Calculated properties

Nb2MoO8 (#35) by PET-OMat-S (machine-learned potential) (remark: without LO-TO splitting) -> highest phonon wavenumber at q = 0 (without LO–TO splitting) 890 cm^-1
TiMo3Si2C6 (#156), ε_[0001] = -0.75%, uniaxial by r2SCAN (remark: without LO-TO splitting) -> highest phonon wavenumber at q = 0 (without LO–TO splitting) 776 cm^-1
NbB4 (#194) by HISS+SOC (remark: without LO-TO splitting) -> highest phonon wavenumber at q = 0 (without LO–TO splitting) 976 cm^-1
B2 FeSi, (111) biaxial strain, ε = +2% by r2SCAN (remark: without LO-TO splitting) -> highest phonon wavenumber at q = 0 (without LO–TO splitting) 377 cm^-1; vs experimental value: unstrained FeSi (cubic B20, P213): highest zone-centre phonon = 454 cm⁻¹ (single crystal, 4 K, far-infrared reflectivity)
ordered Sn0.5Ge0.5 (#156), (11-20) biaxial strain, ε = -0.75% by PBEsol (remark: without LO-TO splitting) -> highest phonon wavenumber at q = 0 (without LO–TO splitting) 250 cm^-1
B19 TiAu martensite, (001) biaxial strain, ε = +0.5% by PET-OMat-S (machine-learned potential) (remark: without LO-TO splitting) -> highest phonon wavenumber at q = 0 (without LO–TO splitting) 192 cm^-1
MgMnC2O6 (#148), (10-10) biaxial strain, ε = -1% by PBEsol (remark: without LO-TO splitting) -> highest phonon wavenumber at q = 0 (without LO–TO splitting) 1431 cm^-1
Mg3SnS4 (#123) by PBEsol (remark: without LO-TO splitting) -> highest phonon wavenumber at q = 0 (without LO–TO splitting) 304 cm^-1
ScPdNi4 (F-43m), -1.5% uniaxial strain along [110] by r2SCAN (remark: without LO-TO splitting) -> highest phonon wavenumber at q = 0 (without LO–TO splitting) 372 cm^-1
ordered In0.75Al0.25P0.5As0.5 (#38) by PBEsol (remark: without LO-TO splitting) -> highest phonon wavenumber at q = 0 (without LO–TO splitting) 365 cm^-1
K2Pb2Se3 (#12) by r2SCAN (remark: without LO-TO splitting) -> highest phonon wavenumber at q = 0 (without LO–TO splitting) 162 cm^-1
ordered LiIn0.5Ga0.5SeTe (#5) by r2SCAN (remark: without LO-TO splitting) -> highest phonon wavenumber at q = 0 (without LO–TO splitting) 330 cm^-1
Ag5Al (P4/mmm) by EAM (force field) (remark: without LO-TO splitting) -> highest phonon wavenumber at q = 0 (without LO–TO splitting) 243 cm^-1
AlInAsBi (#25) by LDA (remark: without LO-TO splitting) -> highest phonon wavenumber at q = 0 (without LO–TO splitting) 312 cm^-1
27R-SiC, ε_biax = +1.6% in the (0001) plane, all other strains zero by r2SCAN (remark: without LO-TO splitting) -> highest phonon wavenumber at q = 0 (without LO–TO splitting) 943 cm^-1; vs experimental value: unstrained SiC (3C (zinc blende), F-43m): highest zone-centre phonon = 797.5 cm⁻¹ (292 K, FTIR reflectance)
La2PdCu (Amm2) by PBEsol (remark: without LO-TO splitting) -> highest phonon wavenumber at q = 0 (without LO–TO splitting) 132 cm^-1
L12 CrPd3, under +6.75% shear between [110] and [001] by r2SCAN (remark: not the ground state; without LO-TO splitting) -> highest phonon wavenumber at q = 0 (without LO–TO splitting) 237 cm^-1
HgAuBi2As2 (#6) by r2SCAN (remark: doubtful: this method may have relaxed the cell to another structure than the given one; without LO-TO splitting) -> highest phonon wavenumber at q = 0 (without LO–TO splitting) 163 cm^-1
Hf2Se3Te (P3m1), -0.75% uniaxial strain along [1-100] by rVV10 (remark: without LO-TO splitting) -> highest phonon wavenumber at q = 0 (without LO–TO splitting) 210 cm^-1
PbSn2ZnS4 (Cm) by r2SCAN (remark: without LO-TO splitting) -> highest phonon wavenumber at q = 0 (without LO–TO splitting) 322 cm^-1
ReFeB2 (#38) by PBEsol (remark: without LO-TO splitting) -> highest phonon wavenumber at q = 0 (without LO–TO splitting) 751 cm^-1
BaMnGe (#129) by PBEsol (remark: doubtful: it relaxed to a cell whose proportions differ from the given one's by over 8%; without LO-TO splitting) -> highest phonon wavenumber at q = 0 (without LO–TO splitting) 275 cm^-1
In2SnI4 (#12) by PBEsol (remark: without LO-TO splitting) -> highest phonon wavenumber at q = 0 (without LO–TO splitting) 114 cm^-1
ordered Cd0.25Mg0.75Se (#25) by PBEsol (remark: without LO-TO splitting) -> highest phonon wavenumber at q = 0 (without LO–TO splitting) 306 cm^-1